Formula	Space group	experiment	Theory	Remark	Elastic constant C33 [GPa]	Elastic constant C44 [GPa]	Elastic constant C66 [GPa]
spinel zinc thiochromite	-	-	BLYP	-	121	46.2	46.2
paraelectric cesium dihydrogen phosphate	-	-	rev-vdW-DF2	-	39.6	10.3	9.5
BiMn2O5	Pbam	-	r2SCAN+rVV10	-	299	86.5	73.3
TiN (titanium nitride)	-	C44 163 GPa (cubic)	r2SCAN meta-GGA	-	621	179	179
CeVO4	I41/amd	-	HSE06+D3	-	317	40.5	7.4
B1 ytterbium arsenide	-	C44 47 GPa (NaCl structure, single crystal, Brillouin scattering)	vdW-DF-cx	-	168	17.7	17.7
MnCuO₂	C2/m	-	vdW-DF-cx	-	374	27.5	39.1
wurtzite CdSe	P63mc	C33 83.6 GPa (hexagonal), C44 13.15 GPa (single crystal, 300 K), C66 14.3 GPa (hexagonal, 298 K, ultrasound)	rev-vdW-DF2	-	76.5	11.5	12.7
YCu2	Imma	-	rVV10	-	121	18.0	18.0
CaB₃O₃(OH)₅·4H₂O	P2₁/c	-	AM05	it relaxed far from the starting structure	49.8	23.9	19.5
spessartine garnet Al₂Mn₃Si₃O₁₂	-	C44 95.2 GPa (spessartite, garnet, single crystal, 298 K, 95 mol% spessartite)	DFT (PBE)	-	268	77.7	77.7
B2 NiAl	Pm-3m	C44 112 GPa (B2, single crystal, 298 K)	vdW-DF2	-	180	94.1	94.1
CrOCl (chromium(III) oxychloride)	Pmmn	-	optB88-vdW	-	33.7	14.3	45.6
fluorite thoria	-	C44 79 GPa (single crystal, ultrasonic pulse echo)	DFT (PBEsol)	-	371	79.0	79.0
hauerite (MnS2)	Pa-3	-	DFT (PBEsol)	-	389	82.2	82.2
Si (silicon)	-	C33 165.7 GPa (single crystal, literature standard; sample axes, axes 1 and 2 not cube axes), C44 79.6 GPa (cubic, single crystal, 298 K)	r2SCAN meta-GGA	-	169	82.3	82.3